Simulation summary

calcium chromate [No. 141]; r2SCAN meta-GGA; formation energy from the elements: -2.5 eV atom⁻¹; vs experimental value: formation enthalpy = -337.1 kcal/mol
HfMo₃₁S₆₄ [No. 187]; r2SCAN+rVV10; formation energy from the elements: -1.0 eV atom⁻¹
ordered Cd₀.₂Zn₀.₈Te [No. 82]; r2SCAN+rVV10; formation energy from the elements: -0.5 eV atom⁻¹
NO₁₆P₃Sb₄ [No. 8]; vdW-DF-cx; formation energy from the elements: -1.6 eV atom⁻¹
As₇In₂₄O₅₆P [No. 5]; r2SCAN meta-GGA; formation energy from the elements: -1.7 eV atom⁻¹
CEr₂I₂ [No. 164]; r2SCAN+D4; formation energy from the elements: -1.2 eV atom⁻¹
ordered AgTe₀.₅S₁.₅ [No. 9]; r2SCAN+rVV10; formation energy from the elements: -0.1 eV atom⁻¹
Cs₂Sb₂Se₉Y₂ [No. 12]; r2SCAN+rVV10; formation energy from the elements: -1.2 eV atom⁻¹
LiTi3Te6 [P-31m]; r2SCAN+rVV10; formation energy from the elements: -0.9 eV atom⁻¹
Ta2NbRu [Fm-3m]; r2SCAN meta-GGA; formation energy from the elements: -0.3 eV atom⁻¹
RhZnZr [No. 63]; r2SCAN meta-GGA; formation energy from the elements: -0.7 eV atom⁻¹
NiSc [No. 221]; DFT (PBEsol); formation energy from the elements: -0.5 eV atom⁻¹; vs experimental value: formation enthalpy = -89.4 kJ/mol (powder, direct synthesis calorimetry)